{"compound": "In₃ScO₆", "space_group": "No. 146", "system": "lattice parameters set to In₃GaO₆ values", "method": "HSE06", "calculated band gap [eV]": 4.00}
{"compound": "triphylite (lithium ferrophosphate)", "system": "(001) in-plane biaxial strain of -1%", "method": "r²SCAN", "remark": "not the ground state", "largest spin moment on one atom [μB]": 3.659, "measured": "unstrained LiFePO4 (olivine, Pnma): ordered moment = 3.8 μB (for Fe, neutron diffraction)"}
{"compound": "TiSSe", "system": "sheet", "method": "GGA-PBEsol", "remark": "doubtful", "density of states within about 0.2 eV of the Fermi level [states/eV per atom]": 0.190}
{"compound": "Au₅CoSn₆", "space_group": "No. 164", "method": "GGA-PBEsol", "volume [Å³ per atom]": 21.3}
{"compound": "LaAl3C3", "space_group": "P63/mmc", "system": "at 6 GPa", "method": "GGA-PBEsol", "density of states within about 0.4 eV of the Fermi level [states/eV per atom]": 0.198}
{"compound": "ordered Sn₀.₅Ge₀.₅O₂", "space_group": "No. 65", "method": "rev-vdW-DF2", "remark": "without LO-TO splitting", "highest zone-center phonon [cm⁻¹]": 731}
{"compound": "AgAu₂", "space_group": "No. 63", "method": "PET-OMat-S (machine-learned potential)", "formation energy [eV per atom]": -0.06}
{"compound": "ZrTiSnSe₆", "system": "freestanding sheet, biaxial in-plane strain ε = +2.4%", "method": "GGA-PBE", "electron affinity [eV]": 5.44}
{"compound": "TiNiSi2", "space_group": "P4/mmm", "method": "MACE-MPA-0 (machine-learned potential)", "remark": "without LO-TO splitting", "highest zone-center phonon [cm⁻¹]": 339}
{"compound": "La2MnAlSe6", "space_group": "P4/mmm", "method": "GGA-PBEsol", "formation energy [eV per atom]": -1.07}
{"compound": "Ni2In-type MnPtGa", "system": "FM", "method": "GGA-PBE", "volume [Å³ per atom]": 15.1, "measured": "MnPtGa (P63/mmc): volume = 15.08 Å³/atom (diffraction)"}
{"compound": "Pb2ScNbO6", "space_group": "P4/mmm", "method": "r²SCAN", "volume [Å³ per atom]": 13.5}